At the PBEsol level, potassium hexabromotellurate (Fm-3m) (at 2 GPa) shows an electron effective mass of 0.30 m_e.
According to r2SCAN, NaLiFe2O4 (Imma) has a largest atomic spin magnetic moment of 4.090 μB.
According to MACE-MPA-0 (machine-learned potential), Ni3HfSi2Ge2 (Pm) (at 3 GPa) has a mean atomic volume of 14.4 Å3/atom.
According to rVV10, Sn5Ge3O8 (P4mm) (P4mm order with 17% unlike pairs) has a formation energy of -1.34 eV/atom.
At the r2SCAN level, GeSi3O8 (P321) shows a total energy with respect to the P3-ordered phase of 0.029 meV atom⁻¹.
At the HSE06 level, NiNaSe2 (C2/c) shows a computed band-gap energy of 0.00 eV.
According to RPBE+SOC, Pd (Fm-3m) has a computed band-gap energy of 0.00 eV. Experimentally, Pd (Fm-3m) has a band gap of 0 eV (a metal, no gap).
According to SCAN, Bi3SbSe6 (R3m) (remark: doubtful: it includes the strain energy of another functional's geometry) has a formation energy of -0.28 eV/atom.
According to PBE0@PBE, Al4TeSe2S (P3m1) (on the lattice of Ga4TeSe2S) has a computed band-gap energy of 2.04 eV.
According to PBEsol, Y2Sc5InN8 (Cmmm) has a mean atomic volume of 12.2 Å3/atom.
According to r2SCAN, KBr (Fm-3m) (on the lattice of KI) has an average nearest-neighbor distance ⟨dNN⟩ of 3.547 angstrom and an average distance from the Br site to its 6 nearest neighbors of 3.547 angstrom.
At the r²SCAN+D3(BJ) level, HfWSe2Te2 (P-6m2) shows a lattice constant a of 3.541 angstrom, a lattice constant c of 13.71 angstrom, a calculated density of 8.651 g/cm^3, an average nearest-neighbor distance ⟨dNN⟩ of 2.708 angstrom, a minimum distance from Se to its nearest neighbors of 2.588 angstrom and a longest Se–neighbour distance in the first coordination sphere of 2.588 angstrom.
According to mBJ, SnGeSiO6 (P2) has an electron effective mass of 0.64 m_e.
At the GFN1-xTB (tight binding) level, CaF2-type nickel disilicide (+1.5% biaxial strain in the (001) plane, other dimensions held) shows a lowest zone-centre optic mode frequency (negative when imaginary) of 153.7 cm⁻¹.
According to PBE+D3(BJ), 1T-titanium diselenide has a calculated density of 5.558 g/cm^3, an average nearest-neighbor distance ⟨dNN⟩ of 2.541 angstrom, a lattice constant a of 3.482 angstrom, a lattice constant c of 5.857 angstrom and an average distance from the Se site to its 3 nearest neighbors of 2.541 angstrom. In the lab, it shows a density of 5.26 g/cm³ (hexagonal) and a = 3.536, c = 6.021 Å (powder X-ray diffraction).
According to PBEsol, copper aluminum oxide (I-42d) (+0.8% biaxial strain in the (001) plane) has a mean atomic volume of 10.9 Å3/atom. As measured, unstrained CuAlO2 (R-3m) has a volume of 10.04 Å³/atom (diffraction).
According to PBE, NbTiO4 (Imm2) has a magnetic moment of 0.11 Bohr magnetons per atom.
According to PBE+D3(BJ), CuPt-ordered GaInSb2 (R3m) (remark: without LO-TO splitting) has a highest-frequency Γ mode without LO–TO splitting of 214 cm⁻¹.
At the PW91 level, Al2Rh (P4/mmm) shows a mean atomic volume of 17.0 Å3/atom.
At the RPBE level, face-centered cubic cobalt (spins ferromagnetic) shows an electronic DOS g(EF) of 1.233 states/eV per atom, a mean Fermi velocity ⟨vF⟩ of 3.645 10⁵ m/s, a degree of spin polarisation around EF of -75.33 % and a largest atomic spin magnetic moment of 1.700 μB. Experimentally, Co (cubic close-packed (fcc), nanocrystalline, Fm-3m) has an ordered moment of 1.8 μB (film, 21.6 nm, for Co, 300 K, SQUID magnetometry).
According to PET-OMat-S (machine-learned potential), GaInPAs (R3m) (+2% biaxial strain in the (0001) plane) has a mean atomic volume of 25.9 Å3/atom.
At the LDA level, yttrium niobate (Cmmm) (remark: doubtful: it includes the strain energy of another functional's geometry) shows a formation energy of -3.37 eV/atom.
According to AM05, CoCuAl2 (R3m) has a magnetic moment of 0.24 Bohr magnetons per atom.
At the r²SCAN+D3(BJ) level, a sheet of ZrSnTe4 shows an electronic density of states near the Fermi level (within about 0.2 eV) of 0.250 states/eV per atom.